According to AM05, Y5NiAu4 (#123) has a density of states within about 0.2 eV of the Fermi level of 0.657 states/eV per atom.
At the HISS level, the (10-10) surface of Ca2Au6Sb (P-3m1) (22.0 Å film) shows a density of states within about 0.2 eV of the Fermi level of 0.269 states/eV per atom.
According to LDA, a (001)-oriented film of ZrTiSn (about 8 Å thick (on the ordered crystal's own axes), with Pb for the outermost Sn) has a density of states within about 0.2 eV of the Fermi level of 1.442 states/eV per atom.
According to PBEsol, the (11-20) surface of Sc3Zr (P-6m2) (9.8 Å film) has a density of states within about 0.2 eV of the Fermi level of 1.743 states/eV per atom.
At the MGGAC level, a (10-10)-oriented Pt3B2 surface (#167) (6.8 Å film) shows a density of states within about 0.2 eV of the Fermi level of 0.382 states/eV per atom.
According to r2SCAN, a (110)-oriented ZrTaC surface (#12) (6.1 Å film) has a density of states within about 0.2 eV of the Fermi level of 0.865 states/eV per atom.
According to r2SCAN, a (110)-oriented Mg3ZrAu2 surface (#26) (8.1 Å film) has a density of states within about 0.2 eV of the Fermi level of 0.537 states/eV per atom.
According to HSE12s, a (110)-oriented Sr5MgIn4 surface (#123) (11.4 Å film) (remark: doubtful) has a density of states within about 0.2 eV of the Fermi level of 0.582 states/eV per atom.
At the HSE06 level, the (110) surface of MoPtPd (Imm2) (11.2 Å film) shows a density of states within about 0.2 eV of the Fermi level of 0.598 states/eV per atom.
According to HSE06, a (100)-oriented LuAg4 surface (#87) (9.9 Å film) has a density of states within about 0.2 eV of the Fermi level of 0.385 states/eV per atom.
According to PBEsol, a (100)-oriented Y3Rh surface (#62) (3.5 Å film) has a density of states within about 0.2 eV of the Fermi level of 1.516 states/eV per atom.
According to vdW-DF-C09, a (110)-oriented MoMn2Al surface (#123) (8.3 Å film) has a density of states within about 0.2 eV of the Fermi level of 0.844 states/eV per atom, a spin polarisation near the Fermi level of -33.16 % and a largest spin moment on one atom of 1.911 μB.
At the r2SCAN level, the (11-20) surface of Y3PdAg2 (P-3m1) (5.0 Å film) (remark: doubtful) shows a density of states within about 0.2 eV of the Fermi level of 0.984 states/eV per atom.
According to LDA, an atomically thin sheet of Hf2ZrNbS8 (#6) (2 layers) has a density of states within about 0.2 eV of the Fermi level of 0.347 states/eV per atom.
At the LDA level, a (110)-oriented ordered CoGa0.75Al0.25 surface (#123) (4.0 Å film) shows a density of states within about 0.2 eV of the Fermi level of 1.535 states/eV per atom, a spin polarisation near the Fermi level of -57.43 % and a largest spin moment on one atom of 0.656 μB.
According to SCAN+rVV10, SrMnSb2 (P4/nmm) (remark: not the ground state) has a density of states within about 0.2 eV of the Fermi level of 0.579 states/eV per atom, a spin polarisation near the Fermi level of -18.06 % and a largest spin moment on one atom of 3.897 μB. Measurements on SrMnSb2 (orthorhombic Pnma) find an ordered moment of 3.8 μB (for Mn, neutron diffraction).
According to optB88-vdW, Mg4Pd5Cu (#123) has a density of states within about 0.2 eV of the Fermi level of 0.286 states/eV per atom.
According to PBEsol, a (001)-oriented Sc4In2O surface (#139) (7.5 Å film) has a density of states within about 0.2 eV of the Fermi level of 0.600 states/eV per atom.
At the PBEsol+SOC level, HoAu2Si2 (#139) shows a density of states within about 0.2 eV of the Fermi level of 0.900 states/eV per atom, a largest spin moment on one atom of 3.372 μB and a largest orbital moment on one atom, in size of 3.803 μB.
According to r²SCAN+SOC, a (110)-oriented Ba5Ag surface (#123) (11.7 Å film) has a density of states within about 0.2 eV of the Fermi level of 1.366 states/eV per atom.
At the PBEsol level, a (101)-oriented film of Sc3Ru2Pt (about 12 Å thick ({310} on the underlying cubic axes), with Fe for the outermost Ru) shows a density of states within about 0.2 eV of the Fermi level of 0.675 states/eV per atom, a spin polarisation near the Fermi level of -33.65 % and a largest spin moment on one atom of 2.702 μB.
At the PBEsol level, a (010)-oriented HfZr2TiN4 surface (#12) (4.7 Å film) shows a density of states within about 0.2 eV of the Fermi level of 0.627 states/eV per atom.
At the HSE06 level, the (001) surface of LaCo4B4 (P42/n) (7.5 Å film) shows a density of states within about 0.2 eV of the Fermi level of 0.309 states/eV per atom.
According to r2SCAN, a (010)-oriented zirconium ditelluride surface (#12) (7.7 Å film) has a density of states within about 0.2 eV of the Fermi level of 0.556 states/eV per atom.